Calculated properties

HSE06 hybrid DFT run on anatase (TiO2), (101) face, 10.5 Å film finished: valence band maximum below the vacuum level = 8.55 eV [measured: ionisation energy = 8.07 eV ((101) face, photoelectron spectroscopy)]
HSEsol+SOC run on ordered Cd0.2Hg0.4Zn0.4S (space group R3m), (11-20) face, 6.0 Å film finished: valence band maximum below the vacuum level = 6.48 eV
HISS+SOC run on Zn3SeTe2 (space group Cc), (010) face, 18.8 Å film finished: valence band maximum below the vacuum level = 5.84 eV
optB88-vdW run on AlSiO3, thin (10-10)-oriented layer, about 8 Å thick (on the ordered crystal's own axes) finished: valence band maximum below the vacuum level = 6.19 eV
r2SCAN meta-GGA run on Cu2GeS3 (space group Fdd2), (010) surface, 11.2 Å film finished: valence band maximum below the vacuum level = 5.17 eV
vdW-DF2 run on La2Ti2O7 (space group C2/m), (110) face, 5.8 Å film finished: valence band maximum below the vacuum level = 6.45 eV
DFT (PBEsol) run on CuCdAlS3 (space group Cm), (010) face, 3.8 Å film finished: valence band maximum below the vacuum level = 5.42 eV
r²SCAN+D3(BJ) run on K2CdSnS4 (space group I-42m), (001) face, 16.8 Å film finished: valence band maximum below the vacuum level = 6.14 eV
r²SCAN+D4 run on CaCu2S2 (space group P-3m1), (11-20) face, 3.8 Å film finished: valence band maximum below the vacuum level = 4.09 eV
r2SCAN meta-GGA run on Pb3SSeTe (space group C2/m), (100) face, 19.5 Å film finished: valence band maximum below the vacuum level = 4.58 eV
HSE06+D3(BJ) run on SbSe (space group C2/m), 2D sheet, 2 layers finished: valence band maximum below the vacuum level = 4.94 eV
HSE06 hybrid DFT run on Pb2SnSTe2 (space group P-3m1), (11-20) face, 4.4 Å film finished: valence band maximum below the vacuum level = 4.88 eV